Calculated properties

Compound, Symmetry, System, Method, Result, measured
gallium aluminum nitride (GaAl2N3), Cmc2_1, -, DFT-LDA, calculated smallest direct gap 3.594 eV, "GaAl2N3 (alloy, P63mc): band gap 4.87 eV (film, optical transmittance and reflectance)"
indium gallium arsenide (In4Ga3As7), R3m, "-3% (0001) biaxial strain, out-of-plane dimension fixed", GGA-PBEsol, average distance from each atom to its closest neighbor 2.481 Å; shortest As–neighbor distance in the first coordination shell 2.415 Å; largest As–ligand distance in the first coordination shell 2.597 Å, -
VMo3S7Se, P3m1, -, rev-vdW-DF2, electronic density of states near the Fermi level (within about 0.4 eV) 0.179 states/eV per atom; spin polarization P close to the Fermi level -16.99 %; highest spin magnetic moment among all atomic sites 0.688 μ_B, -
Sb2O3, Fdd2, at the lattice parameters of Au2O3, GLLB-SC, directionally averaged hole effective mass (harmonic mean) 0.415 m_0, -
MnFeBiSrO6, R3, -4.5% axial strain in the [0001] direction, DFT-LDA, magnetic moment 0.79 Bohr magnetons per atom, -
SiO2, I-4m2, -, GGA-PBEsol, calculated band gap 5.76 eV, SiO2 (phase not stated): band gap 8.6 eV
yttrium scandium indium nitride (YSc2InN4), I4/mmm, strained +4.5% in shear between [110] and [001], r²SCAN, electron effective mass 0.36 m_0, -
calcium strontium tin oxide (CaSrSn2O6), P4/mmm, -, HSE06@PBE, calculated band gap 3.34 eV, -
AuCu3-type Pd3Mg, -, -, PET-OMat-S (machine-learned potential), average volume per atom 15.6 Å³/atom, -
Ni2PAs, C2/m, -, SevenNet-l3i5 (machine-learned potential), average volume per atom 13.4 Å³/atom, -
intermetallic MoW2, I4/mmm, at the lattice parameters of NbW2, GGA-PBEsol, "product of resistivity and electron mean free path in the ab plane 7.861 10⁻¹⁶ Ω m²; bulk resistivity × MFP, c direction 7.694 10⁻¹⁶ Ω m²", -
intermetallic MnFe3, P2/m, strained +3.38% in shear between [001] and [010], GGA-PBEsol, electronic density of states near the Fermi level (within about 0.2 eV) 1.092 states/eV per atom; average band velocity magnitude at EF 2.637 10⁵ m/s; spin polarization P close to the Fermi level 42.06 %; highest spin magnetic moment among all atomic sites 2.089 μ_B; strain energy 5.550 meV/atom; shearing stress 4.817 GPa, -